Ba2ZrTe4 in I4/mmm by PBEsol → formation energy per atom -1.28 eV per atom
rocksalt NaBr, under uniaxial strain of +1% in the [001] direction by PBEsol+D3(BJ) (remark: without LO-TO splitting) → highest optical phonon frequency at Γ 160 cm⁻¹; vs experimental value: NaBr (Fm-3m): highest zone-centre phonon 135 cm⁻¹ (film, far-infrared transmission)
8H-ZnS, starting from P63mc structure 1 by PBE → volume 20.2 A^3/atom; vs experimental value: volume 19.71 Å³/atom (8-layer polytype, diffraction)
Ga2AlBN4 in Pm, no. 6, biaxially strained by -2% in the (001) plane by PBEsol → volume 9.3 A^3/atom
InGaAl2P4 in R3m, no. 160, biaxially strained by -1% in the (0001) plane by PBEsol → strain energy 2.352 meV atom⁻¹, mean in-plane stress σ∥ (positive = tensile) -1.771 GPa
GaAl5N4As2 in P3m1 by PET-OMAD-S (machine-learned potential) (remark: without LO-TO splitting) → highest optical phonon frequency at Γ 694 cm⁻¹
HgSi4 in Fmmm, no. 69 by PBEsol → formation energy per atom 0.28 eV per atom
PbSnO3 in Pm-3m, no. 221, in the unit cell of PbTiO3 by PBE (remark: without LO-TO splitting) → highest optical phonon frequency at Γ 809 cm⁻¹
Ga3SeS2 in C2/m, no. 12, biaxially strained by -0.8% in the (010) plane by PET-MAD-S 1.6+D3(BJ) (machine-learned potential) → volume 22.1 A^3/atom
Fe7CoPdNi5 in P4mm, no. 99 by PBEsol (remark: doubtful) → magnetic moment per atom 1.65 μ_B/atom
TaWCN in R3m, no. 160 by PET-MAD-S 1.6 (machine-learned potential) → formation energy per atom -0.44 eV per atom
Cs2Ge2Cl3Br3 in P4mm, no. 99, in the unit cell of Cs2Sn2Cl3Br3 by PBEsol → average electron effective mass 0.24 m_0
SrMn2As2 in P-3m1, no. 164, biaxially strained by +1.6% in the (0001) plane by PBE → ε⊥ (normal to the (0001) plane) -0.829 %
WMo3N4 in P-6m2, no. 187 by PET-OMAD-S (machine-learned potential) → K0 349 GPa
SrZrO3 in Imma, no. 74 by AM05 → calculated minimum direct energy gap 3.619 eV
NiSi in F-43m by LAK (remark: doubtful: it includes the strain energy of another functional's geometry) → energy relative to the Pnma phase 782.4 meV atom⁻¹
Rb4PdPtC4 in C2/m, no. 12, +4.5% shear deformation between [010] and [100] by PBEsol → average electron effective mass 0.35 m_0
W4SSe7 in P3m1, +2.4% biaxial strain in the (0001) plane by GFN1-xTB (tight binding) → harmonic average of the effective mass of holes over crystal directions 0.718 m_0, strain energy 13.23 meV atom⁻¹, mean in-plane stress σ∥ (positive = tensile) 4.554 GPa
Sr2ZrPbO6 in Pmm2 by PBEsol → formation energy per atom -2.53 eV per atom
MnCoB2 in Pmn2_1, no. 31 by revPBE → magnetic moment per atom 0.49 μ_B/atom; vs experimental value: Co0.5Mn0.5B (alloy, Pnma): saturation moment per atom 0.4245 μB (VSM)
TaNb3P4 in C2, no. 5 by PBEsol → cell length a 4.694 Å, unit-cell parameter b 11.28 Å, c lattice constant 4.694 Å, crystallographic density Dx 7.800 g/cm³, average nearest-neighbour interatomic distance 2.515 Å, β (conventional cell) 90.09 °
Nb3AsP2 in Cm, Cm order with 42% unlike pairs by PBEsol → D(E) averaged from about 0.4 eV below to about 0.4 eV above EF 0.269 states/eV per atom
NbSiC2 in P3m1, no. 156 by LDA → D(E) averaged from about 0.2 eV below to about 0.2 eV above EF 0.597 states/eV per atom, Fermi velocity averaged over the Fermi surface 3.018 10⁵ m/s
Ga2PAs in P3m1, no. 156 by PET-OMat-S+D3(BJ) (machine-learned potential) → K0 73 GPa
MgAl2ZrO6 in R32 by LDA → formation energy per atom -3.35 eV per atom
TiNbCl6 in Fm-3m, no. 225 by PBEsol → formation energy per atom -1.31 eV per atom
Br2Cl3F3 in Cm, -1.2% uniaxial strain along [010] by PBE+D3(BJ) → volume 21.8 A^3/atom
Al6Se5S, freestanding sheet by r2SCAN → electron affinity χ 3.79 eV
Co3Pt2Ni3 in P4mm, no. 99 by EAM (force field) → K0 201 GPa
Mo2S3Te in P3m1, +3% uniaxial strain along [0001] by PBE+D3(BJ) → average Poisson strain -0.122 %
Sc3InN4 in Pm-3m, no. 221, P = 5 GPa by LDA → calculated minimum direct energy gap 0.554 eV
Nb2ZrO6 in Immm, no. 71, biaxially strained by -0.75% in the (001) plane by SevenNet-l3i5 (machine-learned potential) → strain energy 1.069 meV atom⁻¹, mean in-plane stress σ∥ (positive = tensile) -2.099 GPa